DFT results

Ag5 Cs1 Te3 (space group P4$_2$/mnm, #136) by r2SCAN+D4 => computed lowest direct bandgap 0.22 eV
B2 ScRu (space group Pm-3m) by optB88-vdW => formation energy per atom -0.6 eV per atom; vs experimental value: formation enthalpy -89 kJ/mol (give or take 0.023, by direct synthesis calorimetry)
S3 Zr1 (space group P2$_1$/m, #11) by revTPSS (remark: it relaxed far from the starting structure) => atomic volume 24 Å³ per atom
I1 O7 Sb5 (space group P2$_1$/c, #14) by rVV10 => formation energy per atom -1.3 eV per atom
rocksalt LaS by SCAN => orientation-averaged shear modulus G 42.3 GPa, effective isotropic Young modulus Y 109 GPa, Poisson coefficient ν in the isotropic approximation 0.289, C$_{11}$ 202 GPa, C$_{12}$ 27.9 GPa, C$_{13}$ 27.9 GPa
perovskite NaOsO$_3$ by PBE+D3 (remark: in its own antiferromagnetic order) => net spin moment 0.0 μB/atom
orthorhombic NaBF$_4$, on the r2SCAN structure by RPA => binding energy per atom relative to free atoms 4.72 eV per atom
Bi2Mo3O12 (space group P21/c) by PBE0 => atomic volume 15 Å³ per atom; vs experimental value: volume 13.99 Å³/atom (diffraction)
B4 Ce1 (space group P4/mbm, #127) by PBE+D3 => formation energy per atom -0.6 eV per atom
L12 LuPd$_3$ by SCAN => formation energy per atom -0.9 eV per atom
KCu3S2 (space group C2/m), on the r2SCAN structure by LC-ωPBE => computed VBM–CBM gap 6.3 eV; vs experimental value: band gap 1.46 eV (powder, UV-vis absorption)
defect stannite HgIn$_2$Te$_4$ by LAK => C$_{33}$ 35.4 GPa, C$_{44}$ 17.5 GPa, C$_{66}$ 23.5 GPa; vs experimental value: C33 44.7 GPa (defect stannite, single crystal, 77 K, ultrasonic), C44 21.4 GPa (defect stannite, single crystal, ultrasonic pulse superposition), C66 24.1 GPa (defect stannite, single crystal, ultrasonic pulse superposition)
wolframite NiWO$_4$ by PBE+U => low-frequency dielectric constant 16; vs experimental value: static permittivity 19.7 (298 K, epsilon33 component, 5-500 kHz)
γ-CuBr by PBEsol, at 300 K with vibrations, on the crystal relaxed again in that => atomic volume 22 Å³ per atom; vs experimental value: volume 23.09 Å³/atom (diffraction)
Li2 O3 Si1 (space group Cmc2$_1$, #36), on the r2SCAN structure by G0W0 from r2SCAN => computed VBM–CBM gap 9.0 eV
P2 Se6 Sn2 (space group P2$_1$/c, #14) by vdW-DF2 (remark: it relaxed far from the starting structure) => formation energy per atom -0.2 eV per atom
lacunar spinel GaMo$_4$S$_8$ (space group F$\bar{4}$3m, #216) by r2SCANh => computed VBM–CBM gap 0.8 eV
GdB6 (space group Pm-3m) by vdW-DF-cx (remark: in its own antiferromagnetic order) => net spin moment 0.0 μB/atom
Ag2 Cs2 S4 Ti1 (space group P4$_2$/mcm, #132), on the r2SCAN+rVV10 structure by r2SCAN+rVV10 with independent particles and HSE06's gap, where absorption reaches 1 per μm (remark: by direct transitions alone, 0.62 eV above the indirect gap) => computed optical bandgap (E$_g$^opt) 3.01 eV; vs experimental value: band gap 2.44 eV (optical absorption)
eulytite-type Bi$_4$Ge$_3$O$_{12}$, on the r2SCAN structure by mTASK => computed lowest direct bandgap 5.38 eV; vs experimental value: band gap 4.1 eV (eulytite, 298 K, approximate value)
tetragonal TlSe, on the r2SCAN+rVV10 structure by DD-r2SCANH (remark: without spin–orbit coupling, which may invert its bands) => computed VBM–CBM gap 0.6 eV; vs experimental value: band gap 0.74 eV (298 K)
beta-NaFeO$_2$ by r²SCAN (remark: in its own antiferromagnetic order) => net spin moment 0.0 μB/atom; vs experimental value: NaFeO2 (R-3m): saturation moment per atom 1.25 μB (in a saturating field, pulsed-field magnetization to 25 T)
NbMn$_2$ Laves phase by MACE-MPA-0 (a learned potential that was trained on PBE), at its own relaxed structure and not DFT's => formation energy per atom -0.2 eV per atom; vs experimental value: formation enthalpy -45.2 kJ/mol (at 298 K, by drop calorimetry)
tetragonal scheelite BiVO$_4$ (space group I4$_1$/a, #88) by B3LYP => atomic volume 13 Å³ per atom; vs experimental value: BiVO4 (Pbcn): volume 13.51 Å³/atom (diffraction)
Mo3 O8 Zn2 (space group P6$_3$mc, #186), on the r2SCAN+U structure by CAM-B3LYP => computed VBM–CBM gap 6.1 eV; vs experimental value: band gap 1.9 eV
antigorite (Mg$_{48}$Si$_{34}$O$_{85}$(OH)$_{62}$) by B3LYP => orientation-averaged shear modulus G 38.5 GPa, effective isotropic Young modulus Y 95.3 GPa, Poisson coefficient ν in the isotropic approximation 0.237, C$_{11}$ 61.6 GPa, C$_{12}$ 10.3 GPa, C$_{13}$ 12.9 GPa
Bi1 Cl1 Te1 (space group P6$_3$mc, #186), on the r2SCAN+rVV10 structure by QSGW => computed lowest direct bandgap 2.36 eV; vs experimental value: band gap 0.77 eV (an absorption edge that doping may raise slightly, at 5 K, by infrared transmission, on thin flakes)
Cr2 Mg1 O4 (space group Cmcm, #63) by r2SCAN+U (remark: in its own antiferromagnetic order) => net spin moment 0.0 μB/atom
sphalerite (ZnS) by r2SCANh => computed lowest direct bandgap 3.37 eV; vs experimental value: band gap 3.54 eV (sphalerite, 298 K)
Eu1 K1 P1 Se4 (space group P2$_1$/m, #11) by AM05 => formation energy per atom -1.0 eV per atom
CdCr$_2$Se$_4$ spinel, on the r2SCAN+rVV10 structure by HSE06 (remark: on the structure from r²SCAN+rVV10, of the electrons alone, at long wavelengths) => refractive index 2.96, linear birefringence 0.000; vs experimental value: refractive index 3.02 (spinel, 298 K)
BaMgF4 (space group Cmc21) by r2SCAN, at 300 K with vibrations => atomic volume 15 Å³ per atom; vs experimental value: volume 14.50 Å³/atom (200 K, diffraction)